TASK run on ClInS4Sb2 (space group C2/m, No. 12), at the r2SCAN+rVV10 geometry finished: calculated band-gap energy = 2.33 eV [experiment: band gap = 1.8 eV (UV-vis diffuse reflectance)]
DFT (PBE) run on B2 MgY (space group Pm-3m, No. 221) finished: volume per atom = 27.5 Å3/atom [experiment: volume = 27.37 Å³/atom (diffraction)]
AM05 run on chalcopyrite copper gallium ditelluride (space group I-42d, No. 122) finished: a-axis lattice constant = 6.003 Å, cell length c = 11.987 Å [experiment: a = 6.013, c = 11.93 Å (chalcopyrite, 298 K)]
DFT (r2SCAN) run on lithium fluoride (LiF) (space group Fm-3m, No. 225) finished: elastic stiffness constant C33 = 139 GPa, elastic stiffness constant C44 = 67.3 GPa, elastic stiffness constant C66 = 67.3 GPa [experiment: C44 = 63.6 GPa (single crystal)]
B3LYP run on CuRb2S4V (space group Fddd, No. 70) finished: formation energy = -1.25 eV atom⁻¹
vdW-DF2 run on 3R-zirconium(II) chloride finished: a-axis lattice constant = 3.499 Å, cell length c = 19.882 Å [experiment: a = 3.382, c = 19.378 Å (3-layer polytype, single crystal, single-crystal X-ray diffraction)]
DFT (r2SCAN) run on α-BiB3O6 (space group C2) finished: G_iso = 31.7 GPa, isotropic modulus of elasticity E = 79.0 GPa, isotropic Poisson ratio ν = 0.247, elastic stiffness constant C11 = 214 GPa, elastic stiffness constant C12 = 67.7 GPa, elastic stiffness constant C13 = 66.0 GPa
r2SCAN with independent particles and HSE06's gap, where absorption reaches 1 per μm run on geikielite (magnesium titanium trioxide) (space group R-3, No. 148), r2SCAN-optimized structure finished: calculated E_g,opt = 5.36 eV [experiment: band gap = 3.7 eV (298 K)]
DFT (r2SCAN) run on CaTi2O4-type magnesium chromite (remark: in its own antiferromagnetic order) finished: net magnetic moment μ = 0.00 μB/atom
DFT (PBEsol) run on Cs2Hg3I8 (space group Cm, No. 8) finished: volume per atom = 44.8 Å3/atom [experiment: volume = 45.23 Å³/atom (294 K, diffraction)]
G₀W₀@r2SCAN run on zinc-blende InAs (space group F-43m), on the r2SCAN+rVV10 structure finished: calculated band-gap energy = 0.39 eV [experiment: band gap = 0.42 eV (at 2 K, by photoluminescence, on a single crystal)]
LAK run on As2K3S8Sm (space group C2/c, No. 15) finished: volume per atom = 28.1 Å3/atom [experiment: volume = 27.49 Å³/atom (220 K, diffraction)]
hybrid DFT (HSE06) run on ISSc (space group Pmmn, No. 59) finished: volume per atom = 32.8 Å3/atom
PBE+D3 run on FeSiO3 (space group Pbca) (remark: D3 may have made this false; it relaxed far from the starting structure) finished: spin magnetic moment of Fe = 3.36 Bohr magnetons
BLYP run on tetragonal moly disilicide finished: volume per atom = 14.2 Å3/atom [experiment: volume = 13.42 Å³/atom (diffraction)]
r2SCANh run on lanthanum zirconium oxide pyrochlore finished: formation energy = -3.84 eV atom⁻¹ [experiment: formation enthalpy = -4102 kJ/mol (powder, 298 K, high-temperature oxide melt drop solution calorimetry)]
B3LYP run on cadmium monoantimonide (CdSb) (space group Pbca, No. 61), at the r2SCAN+rVV10 geometry finished: calculated band-gap energy = 0.83 eV [experiment: band gap = 0.45 eV (300 K, quoted from Ermanis and Miller)]
optB88-vdW run on higher manganese silicide Mn15Si26 finished: volume per atom = 12.1 Å3/atom [experiment: volume = 12.18 Å³/atom (diffraction)]
B3LYP run on L12 scandium trialuminide finished: K_0 = 84 GPa [experiment: bulk modulus = 91.5 GPa (L12 ordered cubic, 298 K)]
LAK run on α-cerium dicarbide finished: a-axis lattice constant = 3.922 Å, cell length c = 6.509 Å [experiment: a = 3.878, c = 6.488 Å (diffraction)]
r2SCAN-L run on Heusler Ni2NbGa (space group Fm-3m) finished: a-axis lattice constant = 5.963 Å [experiment: a = 5.958 Å (Cu2MnAl type)]
PBE0 run on cubic perovskite CsCaCl3 (space group Pm-3m) finished: volume per atom = 32.2 Å3/atom
PBE0 run on α-dysprosium sesquisulfide (remark: 4f levels left out) finished: calculated minimum vertical gap between the valence and conduction bands = 2.18 eV [experiment: band gap = 1.77 eV (orthorhombic)]
vdW-DF3-opt2 run on CoLi3MnNiO6 (space group C2, No. 5) finished: formation energy = -1.77 eV atom⁻¹